First-principles data

Cd₂BeS₂Se [P3m1, #156] by PBE -> mean electron mass 0.14 electron masses
Hg2SeTe [P4/mmm] by PBEsol -> density 10.05 g/cm³, mean distance to the nearest neighbour 2.920 Å, lattice constant a 4.146 Å, lattice constant c 5.840 Å, mean distance from the Hg site to its 6 nearest neighbours 2.928 Å
VW₂NbS₈ (vanadium tungsten niobium sulfide) [Pmm2, #25], +2% uniaxial strain along [100] by r2SCAN+rVV10 -> computed band gap 0.0 eV
ZrSi₂ (zirconium silicide) [Fm3̄m, #225] by r2SCAN+rVV10 (remark: doubtful: it includes the strain energy of another functional's geometry) -> energy relative to the Cmcm structure 930.3 meV/atom
SrC₂-II [C2/c, #15], -3% uniaxial strain along [001], other dimensions held by LDA -> mean electron mass 0.47 electron masses
YNbO₄ (yttrium niobium oxide) [P4̄m2, #115] by r2SCAN -> computed band gap 2.1 eV [observed: YNbO4 (monoclinic fergusonite, C2/c): band gap 4.55 eV (powder, UV-vis diffuse reflectance)]
InAlO₃ (indium aluminum oxide) [C2/m, #12] by PBEsol -> mean electron mass 0.24 electron masses
cubic PbZrO₃ by PBEsol -> mean electron mass 0.27 electron masses
Li₄Ru₃NiO₈ (lithium ruthenium nickel oxide) [R3̄m, #166] by r2SCAN -> density of states within about 0.4 eV of the Fermi level 0.303 states/eV per atom, spin polarisation near the Fermi level -95.18 %, largest spin moment on one atom 1.681 μB
Mg-Cu-Sn compound MgCu₄Sn [F4̄3m, #216], +1.5% uniaxial strain along [110], other dimensions held by BLYP (remark: doubtful) -> density of states within about 0.2 eV of the Fermi level 0.146 states/eV per atom
cubic PbTiO₃ by PBE -> volume 13 Å³ per atom [observed: PbTiO3 (P4mm): volume 12.66 Å³/atom (90 K, diffraction)]
RuB2-type OsB₂, at 4 GPa by SCAN -> computed band gap 0.0 eV [observed: OsB2 (orthorhombic, Pmmn) at ambient pressure: band gap 0 eV (metallic, no gap)]
rutile NbO₂ [P4₂/mnm, #136] by SevenNet-0 (machine-learned potential) -> volume 12 Å³ per atom [observed: NbO2 (I41/a): volume 11.68 Å³/atom (diffraction)]
LiAgIn₂Te₄ (lithium silver indium telluride) [I4̄, #82] by r2SCAN+D3(BJ) -> mean electron mass 0.15 electron masses
GeSb₂Se₄ [I4̄m2, #119], at 6 GPa by PBEsol -> lattice constant a 5.503 Å, lattice constant c 10.77 Å, density 6.436 g/cm³, mean distance to the nearest neighbour 2.702 Å, shortest distance from Sb to its first shell of neighbours 2.751 Å, longest distance from Sb to its first shell of neighbours 2.843 Å
HfWCSi [R3m], -2% uniaxial strain along [1-100] by PBEsol -> volume 14 Å³ per atom
Si₃C₂ [R3m, #160] by rev-vdW-DF2 -> volume 12 Å³ per atom
B₃N₂P [Imm2, #44], -0.8% uniaxial strain along [100] by GFN1-xTB (tight binding) -> computed smallest direct gap 3.796 eV
ScVC₂ (scandium vanadium carbide) [P6₃/mmc, #194] by PBE -> energy of formation -0.5 eV per atom
B₂NP [P6̄m2, #187] by PBE+D3(BJ) -> lowest optical phonon at the zone centre (negative if imaginary) -233.1 cm⁻¹
HfVTi₂O₈ (hafnium vanadium titanium oxide) [Cmmm, #65] by r2SCAN+rVV10 -> largest spin moment on one atom 0.962 μB
MoVSn₂Se₈ (molybdenum vanadium tin selenide) [Pm, #6], +1.6% biaxial strain in the (001) plane, other dimensions held by rev-vdW-DF2 -> mean distance to the nearest neighbour 2.603 Å, shortest distance from V to its first shell of neighbours 2.453 Å, longest distance from V to its first shell of neighbours 2.620 Å
YIn4N5 [C2/m], on the lattice of YSc4N5 by r2SCAN (remark: without LO-TO splitting) -> top optical phonon 636 cm⁻¹
Pb2HfTiO6 [Fm-3m], +1% biaxial strain in the (001) plane by MACE-MPA-0 (machine-learned potential) -> energy relative to the unstrained cell 2.609 meV/atom, mean in-plane stress, positive in tension 3.062 GPa